Computed values

HSE06@PBE run on K6TaNbSe16 (C2), +2% biaxial strain in the (001) plane, other dimensions held finished: theoretical smallest direct gap = 1.835 eV
DFT (PBE) run on orthorhombic Hf2Ti7 (Amm2), +1% [100] uniaxial strain finished: volume = 19 Å³/atom
PBE+D3(BJ) run on orthorhombic InB6N7 (Fmm2) finished: lattice constant a = 6.493 Å, lattice constant b = 18.81 Å, lattice constant c = 4.534 Å, density = 3.332 g/cm³, mean distance to the nearest neighbour = 1.482 Å
GFN1-xTB (tight binding) run on GeSi3C3Sn (P3m1), +3% biaxial strain in the (0001) plane finished: theoretical smallest direct gap = 0.296 eV
DFT (PBE) run on monoclinic PtPdNi2Si4 (Pm), -0.75% [010] uniaxial strain finished: longest distance from Pd to its first shell of neighbours = 2.832 Å, mean transverse strain = 0.295 %
DFT-LDA run on rhombohedral ordered W0.5Mo0.5S2 (R3m), -1.2% equibiaxial strain in (0001) finished: hole mass (harmonic mean over directions) = 0.686 m_e
DFT (PBEsol) run on stishovite (SiO2) (P42/mnm) (remark: without LO-TO splitting) finished: highest zone-center phonon frequency = 926 cm-1; vs experimental value: highest zone-centre phonon 966.2 cm⁻¹ (Raman)
DFT-LDA run on PdNi3Ge2Si2 (Pm), -1.5% biaxial strain in the (010) plane finished: density of states within about 0.2 eV of the Fermi level = 0.287 states/eV per atom